[HSE] Bi2TaAsO8 (P2/c, monoclinic): calculated bandgap = 4.60 eV
[r²SCAN] CrFe5Pd (R3m) (remark: doubtful): magnetic moment = 1.79 μB/atom
[r²SCAN-L] Sr3V2O8 (R-3m): calculated bandgap = 3.84 eV [expt.: band gap 3.75 eV (powder, UV-vis diffuse reflectance)]
[GGA-PBEsol] Cs2ScI5 (P4/mmm) (remark: without LO-TO splitting): highest phonon wavenumber at q = 0 (without LO–TO splitting) = 208 1/cm
[HSE] monoclinic Cu2SiS3 (Cc), +3.6% shear strain between [100] and [010]: calculated minimum vertical band gap = 2.504 eV, reciprocal of the direction-averaged inverse hole effective mass = 0.765 m₀, E_strain = 2.762 meV per atom, shear stress τ = 1.380 GPa [expt.: unstrained Cu2SiS3 (Cc): band gap 2.56 eV (powder)]
[PET-OMat-S (machine-learned potential)] V2Mn3Al (Cmmm, orthorhombic): lowest zone-center optical phonon frequency (negative if imaginary) = 169.3 1/cm
[RPA@r²SCAN] Ti3AsO2 (P-3m1, trigonal): enthalpy of formation = -1.80 eV/atom
[PET-MAD-S 1.6 (machine-learned potential)] Hf2ZrSe3Te3 (P3m1, trigonal) (remark: doubtful: it includes the strain energy of another functional's geometry): enthalpy of formation = -1.28 eV/atom
[HSE] Cu2Bi (P63/mmc, hexagonal), with the lattice vectors of Cu2In: DOS near E_F (about ±0.2 eV) = 0.243 states/eV per atom
[PET-OMat-S (machine-learned potential)] WAg7 (I4/mmm, tetragonal): volume per atom = 17.5 Å3/atom
[r²SCAN] Ba2Ag2Zn4GaPb (C2, monoclinic), under uniaxial strain of -1.6% in the [010] direction: a = 6.783 Å, cell parameter along the b axis = 10.37 Å, cell parameter along the c axis = 6.787 Å, density ρ = 7.157 g cm⁻³, average nearest-neighbor distance ⟨d_NN⟩ = 2.796 Å, shortest Ga–neighbor distance in the first coordination shell = 2.499 Å
[DFT-LDA] TiSHCl (R3m, rhombohedral), +0.8% (0001) biaxial strain: CBM effective mass = 1.27 m₀